Computed values

compound & symmetry & method & remark & result & experiment \\
\hline
Cu$_{2}$Te$_{2}$O$_{5}$Br$_{2}$ & P-4, #81 & r²SCAN & - & V/N 18.1 Å3/atom & volume 17.80 Å³/atom (diffraction) \\
vanadium tungsten germanide V$_{3}$W$_{3}$Ge$_{2}$ & R32, #155 & r²SCAN & metallic, and in good metals electrons carry most of the heat & B/G ratio 1.79; P-wave velocity V$_{P}$ 5.85 km/s; transverse elastic wave velocity v$_{t}$ 3.31 km/s; average speed of sound 3.68 km/s; Debye temp. 453 K; amorphous limit of the lattice thermal conductivity 1.2 W/m·K & - \\